DFT results

We ran HSE06 on Zn3PbSe2STe (space group Cm) and found that its average volume per atom is 26.2 A^3/atom.
We ran HSE06 on CuGdO2 (space group P6_3/mmc) (at a pressure of 3 GPa) and found that its average volume per atom is 15.7 A^3/atom.
We ran r2SCAN on Tl2Li2STeSe2 (space group P1) and found that its average volume per atom is 28.0 A^3/atom.
We ran PBEsol on BaMgAu (space group P4/nmm) and found that its average volume per atom is 28.8 A^3/atom.
We ran r2SCAN on InNaLi2Cl6 (space group R3) (-1.6% equibiaxial strain in (10-10)) and found that its average volume per atom is 21.7 A^3/atom.
When NbZr3Hf2N6 (space group P-62m) is calculated with SCAN, the average volume per atom is 11.6 A^3/atom.
We ran r2SCAN on Au2MoTa (space group Pmmm) and found that its average volume per atom is 16.7 A^3/atom.
We ran LDA on TaMoAs2 (space group Imm2) (-1% biaxial strain in the (100) plane) and found that its average volume per atom is 16.0 A^3/atom.
When PdPt3V2 (space group Pmm2) is calculated with OFR2, the average volume per atom is 14.2 A^3/atom.
When PdNi2O4 (space group Cmmm) is calculated with HSE12s (remark: not the ground state), the average volume per atom is 10.6 A^3/atom.
We ran PET-MAD-S 1.6 (machine-learned potential) on GaKF4 (space group P4/mmm) and found that its average volume per atom is 14.9 A^3/atom. When GaKF4 (Pnma) is measured, the volume is 14.56 Å³/atom (diffraction).
When CaNaP (space group F-43m) is calculated with PBEsol, the average volume per atom is 25.2 A^3/atom.